{"compound": "SnGeSeTe", "space_group": "Pmn21", "system": "+1% uniaxial strain along [001]", "method": "rev-vdW-DF2", "longest Sn–neighbour distance in the first coordination sphere [Å]": 2.847, "average lateral strain [%]": -0.327}
{"compound": "S1 Te1 W1", "space_group": "Pm, No. 6", "system": "under biaxial strain of -1% in the (001) plane", "method": "PBE0@PBE", "calculated bandgap [eV]": 1.78}
{"compound": "S1 Sb2 Te2", "system": "two-dimensional structure, ε_biax = +2.4% in plane", "method": "DFT-PBE", "E_strain [meV per atom]": 4.465, "average in-plane stress (tensile positive) [N/m]": 0.929}
{"compound": "Be4I5Br3", "space_group": "P1", "system": "-1% biaxial strain in the (001) plane", "method": "HSE06@PBE", "calculated bandgap [eV]": 5.31}
{"compound": "O3 Si1 Zn1", "space_group": "C2/m, No. 12", "method": "rigid-ion Morse (force field)", "remark": "doubtful: it relaxed to a cell whose proportions differ from the given one's by over 8%", "frequency of the lowest Γ-point optical mode (negative values denote imaginary frequencies) [cm-1]": 101.3}
{"compound": "B1 Gd1 Ni4", "space_group": "P6/mmm, No. 191", "method": "PBE+U", "lattice parameter along the a axis [Å]": 5.000, "lattice parameter c [Å]": 6.958, "measured": "a = 5.011 Å (298 K)"}
{"compound": "BaMnSbBi", "space_group": "I4/mmm", "method": "DFT-PBE", "Debye characteristic temperature from elastic data [K]": 192.1}
{"compound": "In1 N3 Sc2", "space_group": "P-3m1, No. 164", "method": "B3LYP", "calculated Eg^dir [eV]": 3.743}
{"compound": "K4LiInF8", "space_group": "C2/m", "method": "PET-MAD-S 1.6 (machine-learned potential)", "arithmetic mean of the Voigt and Reuss shear moduli [GPa]": 19.70, "Young's modulus (Voigt–Reuss–Hill average) [GPa]": 49.44, "VRH Poisson's ratio": 0.255, "polycrystalline longitudinal sound velocity [km s⁻¹]": 4.366, "vt (polycrystal) [km s⁻¹]": 2.505, "Debye characteristic temperature from elastic data [K]": 327.1}
{"compound": "In6 S2 Se3 Te1", "system": "two-dimensional structure", "method": "PET-OMat-S+D3(BJ) (machine-learned potential)", "average two-dimensional elastic modulus E2D [N/m]": 46.01}
{"compound": "H5 K3 Zn1", "space_group": "I4/mcm, No. 140", "method": "PET-MAD-S 1.6 (machine-learned potential)", "average volume per atom [Å3/atom]": 17.1, "measured": "volume = 17.83 Å³/atom (diffraction)"}
{"compound": "Ba1 O6 Ru2 Sn1", "space_group": "P4/mmm, No. 123", "method": "SevenNet-l3i5 (machine-learned potential)", "average volume per atom [Å3/atom]": 12.9}
{"compound": "Ag2 Au1 In1 Pd1", "space_group": "R3m, No. 160", "system": "under biaxial strain of -3.6% in the (0001) plane", "method": "DFT-r2SCAN", "density of states within about 0.2 eV of the Fermi energy [states/eV per atom]": 0.287, "E_strain [meV per atom]": 17.80, "average in-plane normal stress (+ tensile, − compressive) [GPa]": -5.282}
{"compound": "Ga3AlAs4", "space_group": "P3m1", "method": "DFT (LDA)", "calculated bandgap [eV]": 0.63, "measured": "Ga0.75Al0.25As (alloy, F-43m): band gap = 1.81 eV (film, 300 K, direct, reflectivity)"}
{"compound": "Co1 Hf1 Ni1 Si2", "space_group": "Cmme, No. 67", "method": "DFT-PBEsol", "average volume per atom [Å3/atom]": 13.1}
{"compound": "IrAgCuIn", "space_group": "Pmmm", "system": "-2.25% biaxial strain in the (001) plane", "method": "DFT (LDA)", "density of states within about 0.2 eV of the Fermi energy [states/eV per atom]": 0.272, "avg. Fermi velocity vF [10⁵ m/s]": 6.656}
{"compound": "Sn1 Te1", "space_group": "Cmcm, No. 63", "system": "-1.5% uniaxial deformation along [100]", "method": "rev-vdW-DF2", "remark": "doubtful: the gap is so narrow that the bands may be crossed or inverted", "calculated bandgap [eV]": 0.02, "measured": "unstrained Sn1 Te1 (rock salt, Fm-3m): band gap = 0.18 eV"}
{"compound": "Hf1 N4 Nb2 Ta1", "space_group": "P-6m2, No. 187", "system": "P-6m2-ordered, unlike-pair fraction 20%", "method": "DFT-PBE", "average volume per atom [Å3/atom]": 11.0}
{"compound": "Cu2 Ni1 Sn1", "space_group": "Amm2, No. 38", "method": "SevenNet-0 (machine-learned potential)", "frequency of the lowest Γ-point optical mode (negative values denote imaginary frequencies) [cm-1]": 64.81}
{"compound": "La1 Sm1", "space_group": "R-3m, No. 166", "method": "PET-OMat-S (machine-learned potential)", "remark": "without LO-TO splitting", "highest-frequency Γ mode without LO–TO splitting [cm-1]": 79}
{"compound": "ordered W0.8Mo0.2", "space_group": "C2/m, No. 12", "system": "biaxially strained by +2.4% in the (100) plane, cell otherwise fixed", "method": "EAM (force field)", "E_strain [meV per atom]": 37.24, "average in-plane normal stress (+ tensile, − compressive) [GPa]": 14.79}
{"compound": "Cu3 Ni3 Sn2", "space_group": "Pm, No. 6", "system": "+1.5% uniaxial deformation along [001]", "method": "MACE-MPA-0 (machine-learned potential)", "average volume per atom [Å3/atom]": 13.6}
{"compound": "MgLa2GeO6", "space_group": "P4/mmm", "method": "B3LYP", "calculated bandgap [eV]": 4.99}
{"compound": "Ti6CN5", "space_group": "C2/m", "system": "+3% biaxial strain in the (001) plane", "method": "GFN1-xTB (tight binding)", "average volume per atom [Å3/atom]": 9.6}
{"compound": "ordered GaTe0.5Se0.5", "space_group": "P3m1, No. 156", "method": "rev-vdW-DF2", "remark": "doubtful: the gap is so narrow that the bands may be inverted", "directionally averaged hole effective mass (harmonic mean) [m_0]": 0.095}
{"compound": "4H-SiC", "system": "under biaxial strain of -0.8% in the (0001) plane", "method": "PBE0", "calculated Eg^dir [eV]": 5.290, "measured": "unstrained SiC (3C, F-43m): smallest direct gap = 5.8 eV (X5v-X1c critical point transition, assigned with band calculation, reflectivity)"}
{"compound": "CdMgO2", "space_group": "P3m1", "method": "PBE0@PBE", "calculated Eg^dir [eV]": 2.852}
{"compound": "cubic TiO2", "space_group": "Fm-3m, No. 225", "method": "LDA+U", "energy relative to the C2/m phase [meV per atom]": 114.4}
{"compound": "C2 Si1 W1", "space_group": "P3m1, No. 156", "method": "DFT-PBE", "frequency of the lowest Γ-point optical mode (negative values denote imaginary frequencies) [cm-1]": 153.9}
{"compound": "C3 Nb3 Ta1", "space_group": "R3m, No. 160", "system": "under biaxial strain of +0.5% in the (0001) plane", "method": "DFT-PBE", "εzz (z normal to the (0001) plane) [%]": -0.317}
{"compound": "Co1 Mn1 Ni3 Pd3", "space_group": "P-4m2, No. 115", "system": "-1% uniaxial deformation along [001]", "method": "DFT-PBEsol", "average lateral strain [%]": 0.383}
{"compound": "Fe3 Li3 O8 Te1", "space_group": "R-3m, No. 166", "system": "-0.8% uniaxial deformation along [0001]", "method": "DFT-PBEsol", "remark": "doubtful", "density of states within about 0.4 eV of the Fermi energy [states/eV per atom]": 0.399, "degree of spin polarisation around EF [%]": -86.16}